First-principles data

* orthorhombic PdYGe2(001) slab (No. 63), 6.4 Å thick layer: PBEsol density of electronic states g(E) within roughly 0.2 eV on either side of the Fermi level 0.699 states/eV per atom
* orthorhombic SnInZr(001) slab (No. 63), 10.4 Å thick layer: v2-sregTM (remark: doubtful) density of electronic states g(E) within roughly 0.2 eV on either side of the Fermi level 0.472 states/eV per atom
* tetragonal Mn4CrNb5 (No. 123): PBEsol density of electronic states g(E) within roughly 0.2 eV on either side of the Fermi level 0.612 states/eV per atom, spin polarization around the Fermi energy -7.83 %, maximum local spin moment 0.246 μ_B
* tetragonal Sn2Rh2Sr(100) slab (No. 139), 8.8 Å thick layer: OFR2 density of electronic states g(E) within roughly 0.2 eV on either side of the Fermi level 0.520 states/eV per atom
* tetragonal Au2Mg4Ca(001) slab (No. 136), 11.1 Å thick layer: v2-sregTM (remark: doubtful) density of electronic states g(E) within roughly 0.2 eV on either side of the Fermi level 0.464 states/eV per atom
* tetragonal Sn2NiAuBa(100) slab (No. 129), 7.0 Å thick layer: LDA density of electronic states g(E) within roughly 0.2 eV on either side of the Fermi level 0.733 states/eV per atom
* tetragonal MnPdSrGe2(100) slab (No. 119), 6.4 Å thick layer: HISS density of electronic states g(E) within roughly 0.2 eV on either side of the Fermi level 0.288 states/eV per atom, spin polarization around the Fermi energy 32.62 %, maximum local spin moment 4.204 μ_B
* hexagonal InNb4C2Se(11-20) slab (No. 187), 6.5 Å thick layer: PBEsol density of electronic states g(E) within roughly 0.2 eV on either side of the Fermi level 0.679 states/eV per atom
* Nb8In (I4/mmm), (100) surface, 4.9 Å film: HSE06 (remark: doubtful) density of electronic states g(E) within roughly 0.2 eV on either side of the Fermi level 0.630 states/eV per atom
* TaNi2P2 (P-3m1), (11-20) surface, 14.6 Å film: r²SCAN density of electronic states g(E) within roughly 0.2 eV on either side of the Fermi level 0.529 states/eV per atom
* tetragonal Au4Pd2Ca(101) slab (No. 139), 12.7 Å thick layer: HSE12s (remark: doubtful) density of electronic states g(E) within roughly 0.2 eV on either side of the Fermi level 0.202 states/eV per atom
* Ru2AlSi (P4/mmm), (110) surface, 4.1 Å film: PBEsol density of electronic states g(E) within roughly 0.2 eV on either side of the Fermi level 1.177 states/eV per atom
* cubic PdPtCa2(110) slab (No. 225), 9.7 Å thick layer: r2SCAN+SOC (remark: doubtful) density of electronic states g(E) within roughly 0.2 eV on either side of the Fermi level 0.330 states/eV per atom
* hexagonal Zn3Rh2IrZr3 (No. 189): optB88-vdW density of electronic states g(E) within roughly 0.2 eV on either side of the Fermi level 0.798 states/eV per atom
* RhIr3, slab cut parallel to the (111) plane, thickness t ≈ 9 Å: HISS (remark: doubtful) density of electronic states g(E) within roughly 0.2 eV on either side of the Fermi level 0.715 states/eV per atom
* cubic AlCo2Ru (No. 225): TASK density of electronic states g(E) within roughly 0.2 eV on either side of the Fermi level 0.239 states/eV per atom, average vF 8.092 10⁵ m/s, spin polarization around the Fermi energy 31.78 %, maximum local spin moment 1.719 μ_B
* tetragonal ZnNiRhHf(100) slab (No. 119), 10.1 Å thick layer: r²SCAN density of electronic states g(E) within roughly 0.2 eV on either side of the Fermi level 0.531 states/eV per atom
* tetragonal Ir2USi2 (No. 129): TASK (remark: not the ground state) density of electronic states g(E) within roughly 0.2 eV on either side of the Fermi level 1.031 states/eV per atom, spin polarization around the Fermi energy 65.15 %, maximum local spin moment 2.249 μ_B; vs experiment: ordered moment 0.1 μB (for U, neutron diffraction)
* orthorhombic FeTaSi(100) slab (No. 62), 9.2 Å thick layer: r2SCAN+rVV10 density of electronic states g(E) within roughly 0.2 eV on either side of the Fermi level 0.667 states/eV per atom, spin polarization around the Fermi energy 10.99 %, maximum local spin moment 2.571 μ_B
* hexagonal BiIn(11-20) slab (No. 187), 12.0 Å thick layer: optPBE-vdW density of electronic states g(E) within roughly 0.2 eV on either side of the Fermi level 0.646 states/eV per atom
* tetragonal InAu2(101) slab (No. 140), 6.8 Å thick layer: HSE06 density of electronic states g(E) within roughly 0.2 eV on either side of the Fermi level 0.247 states/eV per atom
* orthorhombic Zr2ScMg (No. 25): PBEsol density of electronic states g(E) within roughly 0.2 eV on either side of the Fermi level 1.022 states/eV per atom, average vF 2.233 10⁵ m/s, G_Hill 33.68 GPa, VRH-averaged elastic modulus E 86.33 GPa, VRH Poisson's ratio 0.282, polycrystalline longitudinal sound velocity 4.876 km s⁻¹
* cubic PdPtZrSc (No. 216): r2SCAN-L density of electronic states g(E) within roughly 0.2 eV on either side of the Fermi level 0.863 states/eV per atom, average vF 4.358 10⁵ m/s
* ScMnRuSi2 (I-4m2), (100) surface, 7.7 Å film: HSEsol density of electronic states g(E) within roughly 0.2 eV on either side of the Fermi level 0.353 states/eV per atom, spin polarization around the Fermi energy 24.85 %, maximum local spin moment 3.990 μ_B
* tetragonal Fe2VNb (No. 123): LDA density of electronic states g(E) within roughly 0.2 eV on either side of the Fermi level 1.086 states/eV per atom, average vF 2.751 10⁵ m/s, maximum local spin moment 0.000 μ_B
* tetragonal CuIr4(101) slab (No. 87), 12.8 Å thick layer: r²SCAN density of electronic states g(E) within roughly 0.2 eV on either side of the Fermi level 0.873 states/eV per atom
* tetragonal BiNi2LaAs(100) slab (No. 129), 6.6 Å thick layer: HSE06 (remark: doubtful) density of electronic states g(E) within roughly 0.2 eV on either side of the Fermi level 0.360 states/eV per atom
* monoclinic AgAuPd(100) slab (No. 5), 9.2 Å thick layer: PBEsol (remark: doubtful) density of electronic states g(E) within roughly 0.2 eV on either side of the Fermi level 0.369 states/eV per atom
* tetragonal In4Zr5Hf(110) slab (No. 123), 6.6 Å thick layer: r2SCAN+SOC density of electronic states g(E) within roughly 0.2 eV on either side of the Fermi level 1.116 states/eV per atom
* tetragonal BiTi2Hf2Sb(100) slab (No. 107), 7.9 Å thick layer: HISS density of electronic states g(E) within roughly 0.2 eV on either side of the Fermi level 0.640 states/eV per atom
* Pd3PtW2, slab cut parallel to the (110) plane, approximately 9 Å thick, indexed in the ordered unit cell, with Ag on the outermost Pd sites: r²SCAN density of electronic states g(E) within roughly 0.2 eV on either side of the Fermi level 0.549 states/eV per atom
* monoclinic K2BF6(010) slab (No. 8), 7.8 Å thick layer: r²SCAN density of electronic states g(E) within roughly 0.2 eV on either side of the Fermi level 0.613 states/eV per atom